Q: What does WC give for ZnWO4 (space group P2/c) (-1.5% uniaxial strain along [100])?
A: The calculated Eg is 2.79 eV.

Experimentally, MnI2 (P-3m1) has a band gap of 4.4 eV (film, 1 layer, scanning tunnelling microscopy and spectroscopy).
Q: What does HSE06 give for MnI2 (space group P-3m1) (at 2 GPa) (remark: not the ground state)?
A: The calculated Eg is 2.85 eV.

Q: What does HSE06 give for Sc2BiFeO6 (space group Cm) (+2% biaxial strain in the (001) plane)?
A: The maximum atom-resolved spin moment is 4.106 Bohr magnetons.

Q: What does PBE give for Cd4Zn2SeS5 (space group P3m1)?
A: The calculated Eg is 0.75 eV.

Task: estimate the PET-OMat-S (machine-learned potential) result for Rb2PdBr4 (space group P4/mmm).
Answer: cell volume per atom 39.8 Å^3/atom

When In0.8Ga0.2N (alloy, P63mc) is measured, the band gap is 0.98 eV (film, 10 K, photoluminescence).
Task: estimate the PBE result for ordered In0.8Ga0.2N (space group R-3m).
Answer: calculated Eg 0.29 eV

Experiment gives MnO (Fm-3m) an ordered moment of 4.79 μB (for Mn).
Q: What does PBE give for MnO (space group I-4m2)?
A: The maximum atom-resolved spin moment is 4.037 Bohr magnetons.

Measurements on In3P2Sb (alloy, F-43m) find a highest zone-centre phonon of 295 cm⁻¹ (film, room-temperature Raman scattering).
Q: What does SevenNet-l3i5 (machine-learned potential) give for In3P2Sb (space group I-4m2) (at 1.5 GPa) (remark: without LO-TO splitting)?
A: The highest phonon wavenumber at q = 0 (without LO–TO splitting) is 324 1/cm.

Task: estimate the rev-vdW-DF2 result for SnPbSeTe (space group R3m).
Answer: a-axis lattice constant 4.434 angstrom, unit-cell edge length c 21.71 angstrom, ρ 7.178 g/cc, mean nearest-neighbor separation 3.086 angstrom, shortest Sn–neighbor distance in the first coordination shell 3.032 angstrom and d_max from Sn to its first coordination shell 3.177 angstrom

Task: estimate the PBE result for ordered Sr0.5Ba0.5HfO3 (space group P4/mmm) (-0.8% biaxial strain in the (110) plane).
Answer: out-of-plane strain normal to (110) 0.530 %

Task: estimate the PBE+D3(BJ) result for Na2CuBr3 (space group P-3m1).
Answer: electron effective mass m* 0.28 m₀

Task: estimate the PET-OMat-S (machine-learned potential) result for Al3Au (space group Pm-3m) (remark: without LO-TO splitting).
Answer: highest phonon wavenumber at q = 0 (without LO–TO splitting) 277 1/cm